Computed values

| Compound | Space group | System | Theory | Remark | Result | lab value |
|---|---|---|---|---|---|---|
| ordered Ta$_2$Se$_{0.5}$Te$_{0.5}$ | - | 2D form, in-plane uniaxial ε = +2.25%, ⊥ shortest lattice translation | PBE | - | N(E) within ~0.2 eV of E$_F$ 0.737 states/eV per atom; strain energy per atom 3.883 meV atom⁻¹; 2D uniaxial stress σ (positive in tension) 2.952 N/m | - |
| CHf$_2$Mo$_2$N$_3$ | R-3m | - | PET-MAD-S 1.6 (machine-learned potential) | - | frequency of the lowest Γ-point optical mode (negative values denote imaginary frequencies) 87.17 cm^-1 | - |
| CuS$_2$Zn | P3m1 | - | PBE | - | bulk elastic modulus 70 GPa | - |
| Mg$_4$S$_2$SeTe | Cm | - | SevenNet-l3i5 (machine-learned potential) | - | ΔH$_f$ -1.2 eV per atom | - |
| WCrGe2Si2 | Amm2 | +2% biaxial strain in the (100) plane, other dimensions held | r2SCAN | - | strain energy per atom 16.14 meV atom⁻¹; mean in-plane stress σ$_∥$ (positive = tensile) 9.036 GPa | - |
| Cd$_2$MgS$_4$Zn | P3m1 | - | PBEsol | without LO-TO splitting | maximum zone-center phonon frequency (no LO-TO splitting) 367 cm^-1 | - |
| As$_2$Hg$_2$Sr | P-3m1 | - | WC | doubtful: it includes the strain energy of another functional's geometry | ΔH$_f$ -0.5 eV per atom | - |
| silicon dioxide | Ima2 | +1.6% (001) biaxial strain | non-SCC DFTB (tight binding) | - | volume per atom 17 Å^3/atom | unstrained SiO2 (P3121): volume 12.58 Å³/atom (diffraction) |
| LiNiO$_6$Sn$_2$ | C2/c | - | r2SCAN | - | maximum local spin moment 1.060 Bohr magnetons | - |
| Fe$_2$Hf | Fd-3m | - | PBEsol | - | ρ 11.87 g/cm^3; mean nearest-neighbour distance 2.570 Å; a-axis lattice constant 6.874 Å; average Hf-site bond length (16 nearest neighbors) 2.882 Å | a = 7.02 Å |
| rocksalt chromium mononitride | Fm-3m | - | PET-OMat-S (machine-learned potential) | not the ground state | G$_{Hill}$ 136.0 GPa; modulus of elasticity (Hill average) 332.9 GPa; elastic stiffness coefficient c$_{11}$ 452.9 GPa; elastic stiffness coefficient c$_{12}$ 74.39 GPa; elastic stiffness coefficient c$_{44}$ 108.8 GPa; Hill-averaged Poisson ratio 0.223 | Young's modulus 400 GPa (298 K); CrN (Fm-3m): C11 540 GPa (film, X-ray diffraction strain analysis of a polycrystalline coating), Poisson's ratio 0.22 (film) |
| MoS$_2$Se$_2$W | P3m1 | under uniaxial strain of +1% in the [11-20] direction | GFN1-xTB (tight binding) | - | calculated smallest valence-to-conduction band gap at the same k-point 1.231 eV | MoS2Se2W (alloy, P63/mmc): optical gap 1.74 eV (nanostructure, UV-Vis absorbance) |